InGaCl6 [C2] by HSE06+D3 -> a-axis length 6.267 angstrom, cell parameter along the b axis 10.85 angstrom, cell length c 6.404 angstrom, density 3.196 g/cm³, mean nearest-neighbour (NN) spacing 2.393 angstrom, angle between the a and c axes of the conventional cell 108.6 degrees
MoW2S4Se2 [P-3m1, no. 164] by HSE06 -> near-Fermi-level density of states (DOS, window half-width ≈ 0.2 eV) 0.267 states/eV per atom
PtCoAl [P6_3/mmc, no. 194] by PBEsol -> bulk modulus 205 GPa
Ti2Pt3 [Cmcm, no. 63] by PET-MAD-S 1.6 (machine-learned potential) -> V/N 15.7 Å³ per atom
Ba2Pd2SeS3 [P-1, no. 2] by HSE12 (remark: doubtful: it includes the strain energy of another functional's geometry) -> ΔE relative to the Pm configuration -3.696 meV/atom
FeCo [R-3m], on the lattice of FePt by PBEsol -> magnetization M 2.24 Bohr magnetons per atom; vs measured: unstrained FeCo (Pm-3m): saturation moment per atom 2.5 μB (0 K)
Hg5ZnS2Te4 [Cm, no. 8] by PBEsol -> V/N 30.2 Å³ per atom
VCo2 [Immm, no. 71], keeping the VPt2 lattice by PBEsol+SOC (remark: doubtful) -> magnetization M 0.64 Bohr magnetons per atom
MgCd2Hg2Se5 [I-4m2, no. 119] by MS-PBEl (remark: doubtful: it includes the strain energy of another functional's geometry) -> formation energy per atom -0.57 eV per atom
Sn3Ge6Si5 [R3m, no. 160] by PBEsol -> V/N 24.1 Å³ per atom
MnFe3 [P6_3/mmc, no. 194] by r2SCAN -> magnetization M 3.06 Bohr magnetons per atom
SrAg2GeS4 [Pmn2_1, no. 31], +1.5% (100) biaxial strain by r2SCAN -> directional harmonic mean hole mass ⟨1/m_h*⟩⁻¹ 0.930 m_0, energy relative to the unstrained structure 0.952 meV/atom, average in-plane stress (σ_xx + σ_yy)/2 (tensile > 0) 0.447 GPa
MgMn4Se2Te3 [I-4m2, no. 119], AFM, alternating (110) planes by PBEsol -> largest atomic spin magnetic moment 4.036 μ_B, energy relative to the FM-initialized state -234.0 meV per Mn atom
Ba2Fe2OSe2Br2 [I4/mmm, no. 139] by LDA -> near-Fermi-level density of states (DOS, window half-width ≈ 0.2 eV) 0.703 states/eV per atom, spin polarization around the Fermi energy -72.21 %, largest atomic spin magnetic moment 3.381 μ_B
CaSn3Zn2O6 [Cmm2, no. 35] by rev-vdW-DF2 -> calculated minimum direct band gap 0.878 eV
gamma-PbGe4O9, +3.6% axial strain along [100] at fixed cross-section by HSE06 -> calculated band gap 5.24 eV
Fe2NiSi [P4/mmm] by MS1 -> V/N 11.0 Å³ per atom
BaCu3O4 [Cmmm, no. 65], +2.25% strain applied along the [001] axis by r2SCAN -> a-axis length 5.508 angstrom, cell parameter along the b axis 10.97 angstrom, cell length c 4.033 angstrom, density 5.341 g/cm³, mean nearest-neighbour (NN) spacing 2.036 angstrom, shortest center-to-vertex distance in the Ba coordination polyhedron 2.832 angstrom; vs measured: BaCu3O4 (Cmmm): a = 5.54, b = 10.97, c = 3.94 Å (diffraction, on the paper's own axes)
Pt3Se4Te2 [Cm, no. 8], under 3 GPa by r2SCAN+D3(BJ) -> near-Fermi-level density of states (DOS, window half-width ≈ 0.2 eV) 0.295 states/eV per atom
C3H6N6O5 [P2_1/c, no. 14], under 1.5 GPa by r2SCAN+D3(BJ) -> a-axis length 9.861 angstrom, cell length c 9.934 angstrom, density 1.931 g/cm³, mean nearest-neighbour (NN) spacing 1.178 angstrom, shortest center-to-vertex distance in the N coordination polyhedron 1.009 angstrom, d_max from N to its first coordination shell 1.386 angstrom; vs measured: C3H6N6O5 (P21/c): a = 10.165, b = 7.812, c = 9.959 Å (173 K, X-ray diffraction, on the paper's own axes)
Pt6InAl [P4/mmm] by r2SCAN -> near-Fermi-level density of states (DOS, window half-width ≈ 0.2 eV) 0.701 states/eV per atom
ScIn3AlN5 [R3m] by r2SCAN+D3(BJ)-ATM -> V/N 14.2 Å³ per atom
CoAgNi6 [P2/m, no. 10] by PBEsol -> formation energy per atom 0.16 eV per atom
orthorhombic FeS2, +2.4% axial strain along [010] at fixed cross-section by TPSS -> calculated band gap 0.98 eV
Fe3CoSi4 [R3, no. 146] by PBEsol+SOC -> near-Fermi-level density of states (DOS, window half-width ≈ 0.2 eV) 0.814 states/eV per atom, largest atomic spin magnetic moment 0.503 μ_B, highest atom-resolved orbital moment m_L in absolute value 0.013 μ_B
Mg2Hg3S5 [I-4m2] by revM06 -> calculated band gap 3.13 eV
Cs3Hg3P2 [R-3m] by LDA (remark: doubtful: it includes the strain energy of another functional's geometry) -> formation energy per atom -0.14 eV per atom
CmO2 [Fm-3m, no. 225], -1.5% equibiaxial strain in (111), other strain components zero by PBEsol+SOC (remark: doubtful) -> near-Fermi-level density of states (DOS, window half-width ≈ 0.2 eV) 0.575 states/eV per atom
Bi3RuFe2O9 [P-3m1, no. 164] by PBEsol (remark: doubtful) -> V/N 11.6 Å³ per atom
CuHg2GaTe4 [I-42m] by PET-OMat-S (machine-learned potential) -> bulk modulus 39 GPa
MgCdZn2O4 [Pm, no. 6], +2% equibiaxial strain in (010), other strain components zero by PBEsol (remark: without LO-TO splitting) -> highest phonon wavenumber at q = 0 (without LO–TO splitting) 549 cm^-1
Li2ZnSiTe4 [I-4, no. 82] by PET-OMat-S+D3(BJ) (machine-learned potential) (remark: without LO-TO splitting) -> highest phonon wavenumber at q = 0 (without LO–TO splitting) 368 cm^-1